First-principles data

tetragonal ditantalum boride in I4/mcm
functional: r²SCAN
average volume per atom: 14 A^3/atom
experiment: volume = 13.56 Å³/atom (diffraction)

monoclinic ScSbS2 in C2/c
functional: HSE
average volume per atom: 24 A^3/atom

ZnTa2N4 in Fd-3m
functional: WC
average volume per atom: 12 A^3/atom

hexagonal NiCu in P63/mmc
functional: PET-OMat-S (machine-learned potential)
average volume per atom: 11 A^3/atom

HgZnS2 in Cm
functional: Stillinger-Weber (force field)
average volume per atom: 22 A^3/atom

tetragonal YHfIr2 in P4/mmm
functional: PET-OMAD-S (machine-learned potential)
average volume per atom: 18 A^3/atom

YbHgSn in P63mc
functional: GGA-PBEsol
average volume per atom: 25 A^3/atom

monoclinic GaScInN3 in Cc
functional: r²SCAN
average volume per atom: 14 A^3/atom